Computed values

CuAu-ordered In0.5Ga0.5Sb
functional: PBE
volume: 33 Å³ per atom

F4GaLi in P-43m, #215
functional: PET-MAD-S 1.6 (machine-learned potential)
volume: 12 Å³ per atom

As2GaIn2P in I-4m2, #119
functional: PBE+D4
volume: 26 Å³ per atom

NbMoCSi in R3m
functional: PET-MAD-S 1.6 (machine-learned potential)
volume: 13 Å³ per atom

cubic antiperovskite OPbSr3
functional: SevenNet-l3i5 (machine-learned potential)
volume: 28 Å³ per atom
expt.: volume = 27.32 Å³/atom (diffraction)

Al2LaLuO6 in P4/mmm, #123
functional: PBE
volume: 11 Å³ per atom

Sr2ZrNbO6 in P4/mmm, at 4 GPa
functional: SevenNet-0 (machine-learned potential)
volume: 14 Å³ per atom

Ag3LiS2 in Ibam, #72, +1.5% strain applied along the [100] axis
functional: PBEsol
volume: 21 Å³ per atom

Al3B4N8Sc in Pm, #6
functional: PET-OMAD-S+D3(BJ) (machine-learned potential)
volume: 9 Å³ per atom

ordered Mg0.2Zn0.8O in I-4m2, #119
functional: MACE-MPA-0 (machine-learned potential)
volume: 12 Å³ per atom

ordered Ga0.5Al0.5P in Pmn21, #31, (001) biaxial strain, ε = -3%
functional: PBEsol
volume: 20 Å³ per atom

B4P3N in P-43m
functional: PBE+D3
volume: 10 Å³ per atom

CoO2Pd delafossite, -1.5% strain applied along the [1-100] axis
functional: PBE
volume: 11 Å³ per atom

AuCoNbY in Amm2, #38, 6 GPa
functional: PET-MAD-S 1.6 (machine-learned potential)
volume: 18 Å³ per atom

Pd3Nb2Se8 in Pbam
functional: PBEsol
volume: 22 Å³ per atom

CaO4Zn3 in I-42m, #121, -0.5% strain applied along the [100] axis
functional: PET-OMat-S+D3(BJ) (machine-learned potential)
volume: 13 Å³ per atom